Simulation summary

rhombohedral Ti$_6$C$_5$Sb [R3m] was studied in DFT-r2SCAN, where its formation enthalpy equals -0.9 eV/atom.
tetragonal CoRh$_2$Zn [P4/mmm] was studied in DFT-r2SCAN, where its mass density equals 10.39 g/cm3, its energy relative to the most stable decomposition products equals 16 meV atom⁻¹, its cohesive energy equals 4.49 eV/atom and its electronic DOS g(E$_F$) equals 0.62 per eV per atom.
Within r2SCAN+rVV10, the (001) facet of monoclinic Sc$_5$Ge$_4$Se$_{14}$ [C2/m] is found to have a surface energy σ of 0.1 J/m2.
BaTa2O6 [P-31m] was studied in DFT-r2SCAN, where its bulk modulus B equals 97 GPa.
triclinic LiMg$_{15}$Ge$_{16}$Sb$_{31}$S [P1] was studied in HSEsol, where its computed electronic band gap equals 0.8 eV.
Within DFT-r2SCAN, HoCo₂In [Pmma, no. 51] is found to have a mass density of 9.25 g/cm3, an energy relative to the most stable decomposition products of 4 meV atom⁻¹ and an electronic DOS g(E$_F$) of 0.53 per eV per atom.
Within r2SCANh, NaCaMnV2(PO4)3 [C2/c] is found to have a maximum local magnetic moment of 4.27 μB, a saturation magnetic polarisation J$_s$ of 0.00 T and a min(E$_{non}$-FM) − E$_{FM}$ of -52 meV per magnetic atom.
monoclinic Rb$_2$ZrSb$_2$Te$_6$ [C2/m] was studied in r2SCAN+rVV10, where its total magnetic moment per atom equals 0.0 Bohr magnetons per atom.
Within r2SCAN+rVV10, the (001) surface of AgPbBiO2Te [P4/nmm] is found to have a surface energy σ of 0.2 J/m2.
monoclinic Li$_{47}$TcO$_{23}$N [Pm] was studied in DFT-r2SCAN (remark: the magnetic order is undecided), where its total magnetic moment per atom equals 0.0 Bohr magnetons per atom.
triclinic Ga$_3$SnRu$_4$(BO$_3$)$_8$ [P$\bar{1}$] was studied in DFT-r2SCAN, where its mean atomic volume equals 9 Å³/atom.
tetragonal PdCr$_2$O$_6$ [P4$_2$/mnm] was studied in DFT-r2SCAN, where its maximum local magnetic moment equals 1.66 μB, its saturation magnetic polarisation J$_s$ equals 0.00 T, its absolute DOS spin polarization at E$_F$ equals 0.00 % and its min(E$_{non}$-FM) − E$_{FM}$ equals -6 meV per magnetic atom.
triclinic InSnI$_4$ [P1] was studied in DFT-r2SCAN, where its bulk modulus B equals 6 GPa.
triclinic CuMnO$_3$ [P$\bar{1}$] was studied in r2SCAN+U, where its maximum local magnetic moment equals 2.60 μB, its saturation magnetic polarisation J$_s$ equals 0.48 T and its min(E$_{non}$-FM) − E$_{FM}$ equals -56 meV per magnetic atom.
DyFeO3 [Pnma] was studied in r2SCAN+U (remark: 4f levels left out), where its computed E$_g$ (direct) equals 2.69 eV. As measured, DyFeO3 (Pnma) has a band gap of 2.1 eV (nanostructure).
Within DFT-r2SCAN, SnMoO3 [R-3] is found to have a mean atomic volume of 16 Å³/atom.
Within r2SCAN+rVV10, orthorhombic Cs$_2$SrF$_4$ [Cmce] is found to have a formation enthalpy of -3.5 eV/atom.
Within DFT-r2SCAN, triclinic Li$_8$MgAl$_{10}$O$_{20}$ [P$\bar{1}$] is found to have a mass density of 3.46 g/cm3, an energy relative to the most stable decomposition products of 19 meV atom⁻¹ and a cohesive energy of 5.75 eV/atom.
The (101) surface of Cu2SeS [I-42d] was studied in DFT-PBEsol, where its surface energy σ equals 0.5 J/m2.
The (10$\bar{1}$3) facet of hexagonal TaPt$_7$ [P$\bar{6}$m2] was studied in DFT-r2SCAN, where its surface energy σ equals 1.8 J/m2.
tetragonal ZnBe$_4$S$_5$ [I$\bar{4}$] was studied in DFT-r2SCAN, where its interband spacing to the next-higher band at the electron band edge equals 1.23 eV, its smallest separation ΔE$_{min}$ to the next band for near-edge hole states equals 0.00 eV, its smallest principal effective mass of holes equals 0.75 m_0, its largest principal effective mass of holes equals 0.77 m_0, its depth of the highest opposite-spin valence state below the valence band maximum equals 0.00 eV and its VB1–VB2 splitting at the VBM equals 0.00 eV.
orthorhombic Ag$_2$CdSnTe$_2$Se$_2$ [Fmm2] was studied in r2SCANh, where its total magnetic moment per atom equals 0.0 Bohr magnetons per atom.
triclinic Mg$_7$Cd(TeO$_4$)(SO$_4$)$_7$ [P1] was studied in r2SCAN0, where its total magnetic moment per atom equals 0.0 Bohr magnetons per atom.
orthorhombic Ag$_2$TeO$_4$ [Pbcn] was studied in DFT-r2SCAN, where its mass density equals 6.95 g/cm3, its cohesive energy equals 3.43 eV/atom and its electronic DOS g(E$_F$) equals 0.018 per eV per atom.